Within DFT-PBEsol, rock-salt HfN (space group Fm-3m) is found to have a unit-cell parameter a of 4.502 Å, a density of 14.02 g cm⁻³, a mean nearest-neighbour distance of 2.251 Å, a smallest first-neighbour distance of hafnium of 2.251 Å and a maximum first-shell bond length around hafnium of 2.251 Å. As measured, it has a = 4.525 Å and a density of 13.8 g/cm³ (cubic, 298 K). Within DFT-PBE, AuCuIn (space group F-43m) is found to have a DOS within ~0.2 eV of EF of 0.394 states/eV per atom and a mean carrier speed at the Fermi energy of 10.97 10⁵ m/s. CsRb3H4 (space group Pm-3m) was studied in DFT-PBEsol, where its K0 equals 12 GPa. α-Sn (space group Fd-3m) (biaxially strained by +1.5% in the (001) plane) was studied in MACE-MPA-0 (machine-learned potential), where its elastic strain energy equals 2.001 meV/atom and its average in-plane stress (tensile positive) equals 0.585 GPa. Within PBE0@PBE, B1 BaS is found to have a calculated bandgap of 3.74 eV. Experiment gives it a band gap of 3.8 eV (rock salt, indirect). Within MACE-MPA-0 (machine-learned potential), α′-Ag3In (space group Pm-3m) (-1.5% biaxial strain in the (001) plane) is found to have an elastic strain energy of 1.623 meV/atom and an average in-plane stress (tensile positive) of -0.963 GPa. Within DFT (LDA), CdZnS2 (space group P-4m2) (in the CdZnSe2 lattice) is found to have a calculated lowest direct bandgap of 1.043 eV. Within PET-OMAD-S (machine-learned potential), Al2PSb (space group R3m) is found to have a modulus of rigidity (Hill average) of 30.37 GPa, a Hill Young's modulus EH of 78.60 GPa, a C11 of 105.6 GPa, a C12 of 41.38 GPa, a C13 of 39.77 GPa and a C33 of 119.9 GPa. NaCl-type BaTe was studied in revPBE, where its electron effective mass m* equals 0.28 mₑ. Within DFT-PBEsol, sphalerite-type CdTe (uniaxial strain ∥ [111]: -1%) (remark: without LO-TO splitting) is found to have a highest Γ-point phonon frequency of 143 1/cm. Experiment gives unstrained CdTe (F-43m) a highest zone-centre phonon of 141 cm⁻¹ (Raman scattering). Within DFT-PBEsol, ScInAlN3 (space group P3m1) is found to have a cell volume per atom of 10.7 Å^3/atom. Al2AsSb (space group P-4m2) was studied in DFT-PBEsol (remark: doubtful), where its static εr equals 13.0. B3 AlAs (at p = 2 GPa) was studied in DFT-r2SCAN, where its cell volume per atom equals 22.4 Å^3/atom. When AlAs (F-43m) at ambient pressure is measured, the volume is 22.67 Å³/atom (diffraction). Within EAM (force field), TaTiAl6 (space group Cmmm) is found to have a K0 of 96 GPa. Within GFN1-xTB (tight binding), SnSi5 (space group I-4m2) (biaxially strained by -1.5% in the (001) plane) is found to have an elastic strain energy of 3.879 meV/atom and an average in-plane stress (tensile positive) of -1.788 GPa. CoNiSi2 (space group P4/mmm) was studied in DFT-PBEsol, where its unit-cell parameter a equals 2.770 Å, its unit-cell edge length c equals 5.550 Å, its density equals 6.778 g cm⁻³ and its mean nearest-neighbour distance equals 2.392 Å. Within PBEsol on HSE06 bands + spin-orbit coupling, ScGaAl2N4 (space group R3m) is found to have a spherically averaged electron mobility μn (300 K) of 159.5 cm² V⁻¹ s⁻¹, an electron mobility perpendicular to the c axis at 300 K of 176.7 cm² V⁻¹ s⁻¹, an electron mobility along the c axis at 300 K of 125.3 cm² V⁻¹ s⁻¹, a Tr(μh)/3 at T = 300 K of 107.2 cm² V⁻¹ s⁻¹, a basal-plane hole mobility at 300 K of 36.10 cm² V⁻¹ s⁻¹ and a μh (∥ c, 300 K) of 249.5 cm² V⁻¹ s⁻¹. BeAl2C2 (space group P-3m1) was studied in DFT (LDA), where its electron effective mass m* equals 0.38 mₑ. Within DFT-PBE, Pt3Cu (space group P-6m2) is found to have a DOS within ~0.2 eV of EF of 1.151 states/eV per atom and a mean carrier speed at the Fermi energy of 4.184 10⁵ m/s. zinc-blende CdSe (space group F-43m) was studied in GW (G0W0 from PBE), where its calculated bandgap equals 1.27 eV. In the lab, it shows a band gap of 1.7 eV (zincblende, 300 K). Within DFT-PBEsol, rock-salt LiCl (space group Fm-3m) (biaxially strained by +2.4% in the (001) plane) is found to have a calculated bandgap of 6.14 eV. Experiment gives unstrained LiCl (Fm-3m) a band gap of 9.4 eV. Within DFT-PBE, L1₁-ordered PtCu (at p = 15 GPa) is found to have a mean carrier speed at the Fermi energy of 7.970 10⁵ m/s, an isotropically averaged Drude plasma energy of 7.380 eV, an in-plane Drude plasma frequency of 8.248 eV, an intraband plasma energy for polarisation parallel to the c axis of 5.227 eV, a ρ0λ averaged over transport directions of 7.833 10⁻¹⁶ Ω m² and a product of resistivity and electron mean free path in the ab plane of 6.403 10⁻¹⁶ Ω m². Ti2CuAg (space group P4/mmm) was studied in DFT-r2SCAN, where its DOS within ~0.2 eV of EF equals 1.286 states/eV per atom. MgCuSn (space group F-43m) was studied in DFT (LDA), where its ΔHf equals -0.23 eV atom⁻¹.